DFT results

Formula & Space group & System & Functional & Remark & Result & experiment \\
\hline
Ca2CrSbO6 & P21/c & (010) surface, 8.3 Å film & WC & - & largest atomic spin magnetic moment 1.896 μ_B & - \\
SrP3 & No. 12 & point defect Sn(P) (site 2 of 4), substituted fraction x = 1/24 & DFT (r2SCAN) & doubtful & substitution energy E_sub 0.86 eV & - \\
NiAu3 & No. 123 & point defect Ag(Au) (next to 12 Au), substituted fraction x = 1/24 & DFT (LDA) & doubtful: it includes the strain energy of another functional's geometry & substitution energy E_sub -0.16 eV & - \\
Li2ZrF6 & P-31m & - & hybrid DFT (HSE06) & - & computed Eg (direct) 9.232 eV & - \\
Au5Cu3Sn8 & No. 156 & point defect Al(Sn) (site 6 of 8), substituted fraction x = 1/24 & DFT (PBEsol) & - & density of states N(E) averaged over approximately EF ± 0.4 eV 0.338 states/eV per atom & - \\
body-centered tetragonal gallium(110) & - & slab thickness = 14.0 Å & MVS & doubtful: the run may have ended in a false, metastable or unconverged electronic or spin state & work function Φ 4.50 eV & Ga (Cmce): work function 4.12 eV (photoelectric) \\
Fr2KAlCl6(110) & No. 225 & slab thickness = 11.2 Å & hybrid DFT (HSE06) & - & computed VBM–CBM gap 5.14 eV & - \\
V5W4Ru & P4/mmm & (101) surface, 8.9 Å film & BEEF-vdW & - & work function Φ 4.05 eV & - \\
TiVInC(11-20) & No. 186 & slab thickness = 6.1 Å & DFT (r2SCAN) & - & E_surf 2.23 J/m^2 & - \\
Si (silicon) & No. 11 & (100) face, 14.2-Å-thick slab passivated with hydrogen & PET-OMAD-S (machine-learned potential) & - & surface formation energy with respect to the bulk and H2 molecules 0.058 J/m^2 & - \\
Na5Cl4Br(010) & No. 12 & slab thickness = 6.0 Å & hybrid DFT (HSE06) & - & computed Eg (direct) 4.990 eV & - \\
RbKNaLiTe2 & No. 25 & - & PET-OMat-S (machine-learned potential) & - & cell volume per atom 34.7 Å^3/atom & - \\
NaHgPO4 & No. 63 & point defect Si(P), substituted fraction x = 1/4 & DFT (r2SCAN) & - & substitution energy E_sub 1.59 eV & - \\
CaNi2P4(010) & No. 70 & slab thickness = 6.9 Å & optPBE-vdW & doubtful: it includes the strain energy of another functional's geometry & E_surf 1.07 J/m^2 & - \\
MnCo2Zn & Fm-3m & - & DFT (r2SCAN) & doubtful & cell volume per atom 11.8 Å^3/atom & - \\
PdIn & No. 12 & point defect Pb(In) (next to 5 In and 6 Pd), substituted fraction x = 1/15 & PET-MAD-S 1.6 (machine-learned potential) & - & substitution energy E_sub 0.70 eV & - \\
InGeTe3 & P-31m & sheet, 2 layers & HSE06+D3(BJ) & - & conduction band minimum below the vacuum level 4.29 eV & - \\
PdAu4Ag4(110) & No. 139 & slab thickness = 12.2 Å & AM05 & - & computed VBM–CBM gap 0.00 eV & - \\
Ti2VPt & No. 40 & - & DFT (r2SCAN) & - & shear sound speed (polycrystalline) 3.105 km s⁻¹; Debye temperature from elastic wave velocities 417.9 K & - \\
Cs2CoS2F & No. 164 & - & DFT (PBEsol) & doubtful & reciprocal of the direction-averaged inverse hole effective mass 2.337 m_0 & - \\
ScTi2Ru3 & No. 123 & neutral point defect V(Ru) (next to 6 Ru and 8 Ti), supercell size: 54 atoms & optB88-vdW & - & density of states N(E) averaged over approximately EF ± 0.4 eV 0.425 states/eV per atom & - \\
HfS3 (hafnium trisulfide) & No. 11 & point defect Ce(Hf), substituted fraction x = 1/12 & HSE06+D3(BJ) & - & computed max. energy gap near EF 2.037 eV; computed HOMO-LUMO gap 2.037 eV & undoped HfS3 (P21/m): band gap 1.95 eV \\
SrAu2Zn2(100) & No. 139 & slab thickness = 8.4 Å & PBEsol+D3(BJ) & doubtful: it includes the strain energy of another functional's geometry & E_surf 1.47 J/m^2 & - \\
CoSe (cobalt(II) selenide) & No. 164 & - & r2SCAN+rVV10 & - & density of states N(E) averaged over approximately EF ± 0.4 eV 0.931 states/eV per atom & - \\